Simulation summary

Calculations on NaMgN in P4/nmm with a learned potential, on a structure that the potential relaxed and DFT didn't yield a volume of the MLFF-optimized structure without DFT optimization of 13.45 Å3/atom, an E_f (MLIP energy and geometry, not DFT-relaxed) of -0.420 eV/atom and a machine-learned force field energy above the hull of competing phases (MLFF-optimised geometry, not optimised by DFT) of 86 meV/atom.
With r²SCAN+D4 with independent particles and HSE06's gap, where absorption reaches 1 per μm, we obtain for GaGe2Br7 in P-1 (gap: HSE06, wavelength: 589, thickness: 500) (remark: by direct transitions alone, 0.17 eV above the indirect gap) a photon energy at which the absorption coefficient reaches 1 μm⁻¹ of 3.92 eV.
Calculations on Co3AsO8 in C2/m with r²SCAN+U yield a calculated energy band gap of 1.47 eV.
Calculations on K6MnTe4 in P6_3mc with r²SCAN+rVV10 yield a net magnetization of 0.00 Bohr magnetons per atom.
With HSE06 hybrid DFT, we obtain for Bi2WO6 in P2/c a net magnetization of 0.00 Bohr magnetons per atom.
With r²SCAN+D4, we obtain for CN2S2Cl in P2_1/c a net magnetization of 0.00 Bohr magnetons per atom.
Calculations on MnO2 in P2/m (compare: structure) with PBE against the same structure yield a ΔE_PBE relative to the trial's reported lower-energy structure of 26 meV/atom.
With PBEsol, harmonic, we obtain for CuZr2S4 in Fd-3m (element: Cu) a PBEsol rms displacement of Cu along one axis at 298 K of 0.100 Å.
Calculations on ordered ZnTe0.25S0.75 in I-42m with r²SCAN+rVV10 yield an atomic volume of 21.3 Å3/atom.
Calculations on Li2EuGeSe4 in I-42m with r2SCAN meta-GGA yield a largest atomic magnetic moment of 6.90 Bohr magnetons, a spontaneous magnetization of 0.00 T and an energy of the lowest non-ferromagnetic order relative to the ferromagnetic state of -2 meV per magnetic atom.
Calculations on Ba2CaC6O6N6 in R-3 with r2SCAN meta-GGA yield a density of 3.63 g cm⁻³, a decomposition energy (negative if stable) of -16 meV/atom and a cohesive energy of the solid of 6.03 eV/atom.
With r2SCAN meta-GGA, we obtain for Mg(BF4)Br in C2/c a decomposition energy (negative if stable) of 26 meV/atom.
Calculations on Na2PtSe2 in Cmc21 with HSE06 hybrid DFT yield a calculated E_g^dir of 2.40 eV.
With HSE06 hybrid DFT, we obtain for CuTeSBr in P2_1/c a calculated E_g^dir of 2.14 eV and a calculated band gap including spin-orbit coupling of 1.97 eV.
Calculations on PdF3 in R-3 with HSE06 hybrid DFT yield a largest atomic magnetic moment of 1.45 Bohr magnetons, a spontaneous magnetization of 0.22 T and an energy of the lowest non-ferromagnetic order relative to the ferromagnetic state of 2 meV per magnetic atom. In experiments on PdF3 (R-3), the ordered moment is 1.75 μB (powder, for Pd, neutron diffraction) and the saturation moment per atom is 0.225 μB (LiSbF6 type, 4.2 K, magnetization vs 1/H).
Calculations on UTiO4 in C2/c with r2SCAN meta-GGA yield a largest atomic magnetic moment of 1.63 Bohr magnetons, a spontaneous magnetization of 0.00 T and an energy of the lowest non-ferromagnetic order relative to the ferromagnetic state of -2 meV per magnetic atom.